When intermetallic Pt3Ga5Sn (space group P3m1, #156) is calculated with DFT (r2SCAN), the magnetic moment is 0.0 μB per atom.
When MgZn2N2 (magnesium zinc nitride) (space group P-3m1, #164) is calculated with DD-RSH-CAM with spin-orbit coupling, the theoretical minimum direct energy gap less the fundamental gap with the dielectric-dependent range-separated hybrid DD-RSH-CAM is 0.00 eV.
We ran DFT (r2SCAN) on NaLiCrO4 (sodium lithium chromium oxide) (space group Cmcm, #63) and found that its volume is 12 Å3/atom.
When stannous selenide (space group P63mc, #186) is calculated with rev-vdW-DF2, the magnetic moment is 0.0 μB per atom.
We ran r2SCAN+rVV10 on zinc-blende BeSe (space group F-43m) and found that its bulk modulus is 81 GPa, its modulus of rigidity (G) is 57 GPa and its Young's modulus (Y) is 139 GPa. Experimentally, it has a bulk modulus of 92.2 GPa.
We ran DFT (r2SCAN) on intermetallic MnBe3 (space group P4/mmm, #123) and found that its maximum local moment m_max is 1.71 μB, its magnetic polarization J is 0.00 T, its absolute DOS spin polarization at EF is 0.0 % and its energy change from FM to the most stable non-FM ordering is -14 meV per magnetic atom.
When Ag2AuCl4 (space group Cmmm) is calculated with r2SCAN+rVV10, the formation energy with respect to competing phases is 40 meV per atom.
When LiFeCr4Se8 (space group F-43m) is calculated with DFT (r2SCAN), the CBM spin splitting is 1.18 eV.
We ran r2SCAN+rVV10 on mercury monochloride (space group Immm, #71) and found that its volume is 27 Å3/atom. Experiment gives HgCl (I4/mmm) a volume of 27.35 Å³/atom (diffraction).
We ran DFT (r2SCAN) on Nb7Si2O11 (space group P-3m1, #164) and found that its formation enthalpy is -2.4 eV atom⁻¹.
We ran DFT (r2SCAN) on CsZnSb (cesium zinc antimonide) (space group P63/mmc, #194) and found that its ρ is 4.85 g cm⁻³ and its E_coh per atom is 2.08 eV atom⁻¹.
We ran HSEsol on Cs3Ag2SnAs3 (cesium silver tin arsenide) (space group P-62m, #189) and found that its formation enthalpy is -0.4 eV atom⁻¹.